We ran HSE on orthorhombic Ti₃Co (Immm, #71) and found that its formation energy per atom is -0.03 eV atom⁻¹.
When TiW3 (Fm-3m) is calculated with GGA-PBEsol (remark: without LO-TO splitting), the top zone-centre optical mode is 296 cm⁻¹.
When orthorhombic CaCu (Cmcm, #63) (in the unit cell of CaAu) is calculated with r²SCAN, the calculated band gap is 0.00 eV.
When molybdenum trioxide-II (P2₁/m, #11) (+4.5% (001) biaxial strain) is calculated with TASK, the calculated E_g (direct) is 3.839 eV. Measurements on MoO3 (orthorhombic alpha-MoO3, Pnma) find a smallest direct gap of 3.2 eV (nanostructure, diffuse reflectance spectroscopy).
When monoclinic Cu₂CdTiSTe₃ (Cm, #8) is calculated with r²SCAN, the formation energy per atom is -0.50 eV atom⁻¹.
We ran DFT-LDA on triclinic ZnScGaSe₃Te (P1, #1) and found that its formation energy per atom is -0.76 eV atom⁻¹.
When C11b Cr2Al (I4/mmm) (-2% uniaxial strain along [100]) is calculated with HSE12, the D(E) averaged from about 0.2 eV below to about 0.2 eV above E_F is 0.376 states/eV per atom, the Fermi velocity averaged over the Fermi surface is 5.839 10⁵ m/s, the E(ε) − E(0) is 6.267 meV per atom and the uniaxial tensile stress (negative in compression) is -8.346 GPa.
When rhombohedral Pb₂Zn₃S₃Te₂ (R3m, #160) is calculated with GGA-PBEsol, the formation energy per atom is -0.40 eV atom⁻¹.